Task: estimate the DFT (r2SCAN) result for AlYO₃ perovskite (-0.8% biaxial strain parallel to (001)).
Answer: atomic volume 10.1 Å3/atom
Experimentally, unstrained AlYO3 (P63/mmc) has a volume of 12.34 Å³/atom (diffraction).